Computed values

crystal, symmetry, case, lab value, method, remark, result
HfZr3N4, P4/mmm, -, -, LAK, -, density of states at the Fermi level 0.303 states/eV per atom
trigonal Ga2PAs, "P3m1, trigonal", pressure: 3 GPa, -, PBE, without LO-TO splitting, ω_max(Γ) 362 cm⁻¹
rhombohedral Al4In, "R-3m, rhombohedral", -, -, PBE+D3(BJ), -, calculated bandgap 0.0 eV
orthorhombic SnHfSrPbO6, "Pmmm, orthorhombic", pressure: 9 GPa, -, PBE, -, atomic volume 13 Å³ per atom
orthorhombic Hf3P2Se2S, "Amm2, orthorhombic", pressure: 4.5 GPa, -, PBE, -, unit-cell edge length a 3.455 angstrom; b 12.44 angstrom; lattice parameter c 7.244 angstrom; ρ 8.397 g/cm3; mean NN distance 2.565 angstrom; distance from selenium to the closest atom in its first coordination shell 2.567 angstrom
GdZnPb, P63/mmc, -, -, SevenNet-l3i5 (machine-learned potential), doubtful: it relaxed to a cell whose proportions differ from the given one's by over 8%, E_f -0.4 eV per atom
rhombohedral PtCoRu2Si8, "R3m, rhombohedral", -, -, PBEsol, -, atomic volume 14 Å³ per atom
MnPS3, C2/m, +0.75% uniaxial strain along [010], "unstrained MnPS3 (monoclinic layered, antiferromagnetic, C2/m): ordered moment 4.43 μB (for Mn, neutron powder diffraction)", r2SCAN+rVV10, -, largest on-site spin moment 4.379 μB; E_strain 0.342 meV/atom; axial stress under uniaxial loading (tensile positive) 0.743 GPa
HfW3S4O4, Cmmm, -1.5% biaxial strain in the (001) plane, -, PBE, -, distance from sulfur to the furthest atom in its first coordination sphere 2.464 angstrom; out-of-plane strain ε⊥ for the (001) orientation 1.341 %
orthorhombic VGeSi, "Fdd2, orthorhombic", -0.75% [100] uniaxial strain, -, PBEsol, -, atomic volume 13 Å³ per atom
hexagonal InN, -, +1.5% (0001) biaxial strain, "InN (F-43m): highest zone-centre phonon 457 cm⁻¹ (film, Raman scattering)", MACE-MPA-0 (machine-learned potential), without LO-TO splitting, ω_max(Γ) 535 cm⁻¹
tetragonal SnCu4SiO8, "I-4, tetragonal", -, -, PBEsol, -, magnetic moment per atom 0.2 μ_B/atom
monoclinic RuNbO4, "P21/c, monoclinic", pressure: 4 GPa, -, vdW-DF-cx, doubtful, average DOS within approximately ±0.4 eV of the Fermi level 0.606 states/eV per atom; spin polarisation of the electronic states near the Fermi level -2.98 %
rhombohedral CuNi2Co2, "R-3m, rhombohedral", -3% (0001) biaxial strain, -, PBEsol, -, average DOS within approximately ±0.2 eV of the Fermi level 1.027 states/eV per atom; spin polarisation of the electronic states near the Fermi level -67.20 %; largest on-site spin moment 1.571 μB; E_strain 31.82 meV/atom; ⟨σ∥⟩ (tension positive) -17.55 GPa
trigonal BiNaTe2, "P3m1, trigonal", -, -, LDA, -, calculated bandgap 0.9 eV
Sr2ScTaO6, P4/mmm, -, -, LAK, doubtful, harmonic mean of the directional hole effective masses 1.493 mₑ
monoclinic Ge2SnN4, "P21/m, monoclinic", -, -, PBE, -, calculated min. direct gap 0.907 eV
Ga2NP, P3m1, on the lattice of Al2NP, -, PBEsol, without LO-TO splitting, ω_max(Γ) 585 cm⁻¹
monoclinic Pt6Mo2W, "C2/m, monoclinic", "ε = -2.4% along [001], all other strain components zero", -, SCAN, -, calculated bandgap 0.0 eV
cubic Co3Cu5, "Im-3m, cubic", -, -, PBEsol, -, lowest optical phonon frequency at Γ (imaginary shown as negative) -83.01 cm⁻¹
In2NAs, P3m1, -, -, revPBE, -, average DOS within approximately ±0.2 eV of the Fermi level 0.203 states/eV per atom
HgZn3S4, P3m1, +1.5% biaxial strain in the (0001) plane, -, r²SCAN, -, calculated bandgap 1.1 eV
Nb2InScS4Se4, -, nanosheet, -, PBE, doubtful, workfunction 5.5 eV
monoclinic Ga3InAs4, "Cm, monoclinic", -, -, MACE-MPA-0 (machine-learned potential), -, Voigt–Reuss–Hill shear modulus 26.76 GPa; E_Hill 69.18 GPa; νH 0.292; Vickers hardness (empirical model) 4.041 GPa; polycrystalline longitudinal sound velocity 4.222 km s⁻¹; polycrystalline shear wave velocity 2.287 km s⁻¹
Ga7AlN8, P3m1, +2% biaxial strain in the (0001) plane, -, PBEsol, -, E_strain 11.46 meV/atom; ⟨σ∥⟩ (tension positive) 8.031 GPa
trigonal ZnCaO2, "P3m1, trigonal", "-4.5% (11-20) biaxial strain, out-of-plane dimension fixed", -, HSE06, -, calculated min. direct gap 3.494 eV
Ga2AlP3, I-4m2, -0.8% biaxial strain in the (001) plane, -, HSE06@PBE, -, calculated bandgap 2.3 eV
cubic TiPbO3, "Pm-3m, cubic", -, "TiPbO3 (tetragonal perovskite, P4mm): highest zone-centre phonon 626.8 cm⁻¹ (ceramic, 300 K, unpolarised Raman)", PBEsol, without LO-TO splitting, ω_max(Γ) 487 cm⁻¹
rhombohedral Nb2LiNaO6, "R3, rhombohedral", -1% (10-10) biaxial strain, -, PET-OMAD-S (machine-learned potential), -, E_strain 1.528 meV/atom; ⟨σ∥⟩ (tension positive) -2.198 GPa
tetragonal GeSb2S4, "I-4m2, tetragonal", -, -, r²SCAN, -, atomic volume 23 Å³ per atom
trigonal InBSb2, "P3m1, trigonal", -, -, MS2, -, average DOS within approximately ±0.2 eV of the Fermi level 0.223 states/eV per atom; Fermi-surface average of vF 5.178 10⁵ m/s
Ta2NbC3, C2/m, -, -, PBE, -, average DOS within approximately ±0.4 eV of the Fermi level 0.311 states/eV per atom